First-principles data

Task: estimate the r2SCAN result for a neutral vacant Si site (next to 1 Ge and 3 Sn) in Sn2GeSi (P3m1, no. 156) (periodic cell with 32 atoms).
Answer: mean outward shift of the defect site's first shell of neighbours -0.291 Å and largest shift of a host atom 0.621 Å

Q: What does LDA give for a nanosheet of MoSeTe (P-3m1, no. 164) (3-layer)?
A: The cleavage energy is 0.23 J/m².

Task: estimate the PBEsol result for Ti2Co3Al3 (R3m, no. 160).
Answer: volume 13.9 Å³ per atom

Task: estimate the r2SCAN+rVV10 result for orthorhombic platinum monogermanide (remark: doubtful: it includes the strain energy of another functional's geometry).
Answer: energy of formation -0.49 eV per atom
In experiments on it, the formation enthalpy is -90.79 kJ/mol, or -0.4705 eV/atom (direct synthesis calorimetry).

Task: estimate the HSE06@PBE result for a neutral Ga-on-Al antisite in In2GaAlN4 (Pm) (32-atom cell).
Answer: calculated widest gap near the Fermi level 1.512 eV and calculated gap between filled and empty levels 1.512 eV

Task: estimate the PBE result for the (110) surface of CdZnTe2 (I-42d) (11.1 Å film).
Answer: calculated band gap 1.50 eV

Task: estimate the HSEsol result for a nanosheet of BiSbSe2I2 (P2_1/m, no. 11) (2-layer).
Answer: electron affinity 4.31 eV

Task: estimate the r2SCAN+SOC result for the Mg3Zn2HgO6(100) surface (C2, no. 5) (t_film = 9.8 Å).
Answer: ionization potential 6.10 eV

Task: estimate the r2SCAN result for Hf5NbC6 (C2/m, no. 12).
Answer: density of states within about 0.4 eV of the Fermi level 0.165 states/eV per atom

Task: estimate the SevenNet-0+D3(BJ) (machine-learned potential) result for a neutral Se vacancy (site 3 of 3) in WMoSe3Te (P3m1) (24-atom cell, from the pure elements).
Answer: defect formation energy 3.22 eV

Task: estimate the PBE result for the perovskite calcium manganite(100) surface (Pnma, no. 62) (t_film = 8.0 Å) (remark: not the ground state).
Answer: mean distance to the nearest neighbour 1.934 Å, distance between the film's outermost nuclei 7.298 Å and shortest distance between two atoms 1.724 Å

Q: What does PBEsol give for a Bi-on-Se substitution (site 2 of 4) in TaW3Se8 (Pmm2, no. 25) (6.25% Bi doping)?
A: The density of states within about 0.4 eV of the Fermi level is 0.250 states/eV per atom.